Calculated properties

Calculations on LaYTa2O8 (space group C2) (+0.75% biaxial strain in the (001) plane) with r2SCAN yield an E(ε) − E(0) of 0.954 meV/atom and an average in-plane stress (σ_xx + σ_yy)/2 (tensile > 0) of 1.486 GPa.
Calculations on Cr3Si (space group Fm-3m) (+3% biaxial strain in the (110) plane, other dimensions held) with PBEsol (remark: doubtful) yield a magnetic moment of 0.4 μB per atom.
Calculations on Sn3GeSi2 (space group P3m1) with PBE (remark: without LO-TO splitting) yield an ω_max(Γ) of 359 1/cm.
As measured, BN (hexagonal (layered), P63/mmc) has a smallest direct gap of 6.42 eV (film, 300 K, photocurrent excitation spectroscopy). With HSE03, we obtain for hexagonal boron nitride a computed minimum vertical band gap of 4.605 eV.
With r2SCAN+rVV10, we obtain for TaW₃S₂Se₆ (space group Pm) (remark: doubtful: it includes the strain energy of another functional's geometry) a formation energy per atom of -0.7 eV atom⁻¹.
Calculations on a 2D sheet of ordered In₀.₇₅Ga₀.₂₅S (in-plane ε_xx = ε_yy = +1%) with HSE03 yield a computed minimum vertical band gap of 2.635 eV.
Calculations on In3Ga2P5 (space group R3m) (+1.5% uniaxial strain along [11-20], other dimensions held) with PBEsol yield a mean distance to the closest neighbouring atom of 2.445 Å, a minimum first-shell distance around P of 2.357 Å and a longest P bond length in the first coordination shell of 2.553 Å.
With PBE, we obtain for PtPdNi2Si4 (space group Pm) (+1.5% uniaxial strain along [010], other dimensions held) a density of states within about 0.2 eV of the Fermi energy of 0.273 states/eV per atom, an E(ε) − E(0) of 1.999 meV/atom and an applied uniaxial stress (σ > 0 for tension) of 3.077 GPa.